## tetragonal Cu4Ti3 in I4/mmm, no. 139
DFT-r2SCAN results
length of lattice vector a: 3.117 Å
length of lattice vector c: 19.83 Å
crystal density: 6.860 g/cc
average nearest-neighbor distance: 2.576 Å
lab value: a = 3.12, c = 19.94 Å (diffraction)

## ScOF in Pmmn
rev-vdW-DF2 results
volume: 11.8 A^3/atom
lab value: ScOF (P21/c): volume = 11.46 Å³/atom (diffraction)

## Sn2Cd3Se3Te2 in R-3m, on the lattice of Sn2Ge3Se3Te2
DFT-HSE06 results
theoretical bandgap energy: 0.00 eV

## orthorhombic Bi2TeO6 in Aea2, no. 41, biaxial ε_∥ = +1.5%, (001) plane
DFT-r2SCAN results
length of lattice vector a: 5.465 Å
lattice parameter b: 16.95 Å
length of lattice vector c: 5.356 Å
crystal density: 8.590 g/cc
average nearest-neighbor distance: 2.048 Å
shortest O–neighbor distance in the first coordination shell: 1.877 Å

## trigonal In9AgNi5 in P31m, no. 157
HSE12s results
volume: 18.2 A^3/atom

## rhombohedral Cd2Pb3Te5 in R-3m, no. 166
PET-MAD-S 1.6 (machine-learned potential) results
ΔE_f: -0.48 eV/atom

## orthorhombic TaAl2C2 in Immm, no. 71, at 4.5 GPa
DFT-PBEsol results
volume: 11.5 A^3/atom

## rhombohedral Ru2MnMg in R-3m, no. 166, under biaxial strain of +3% in the (0001) plane, other dimensions fixed
BEEF-vdW results
magnetization M: 0.00 μ_B/atom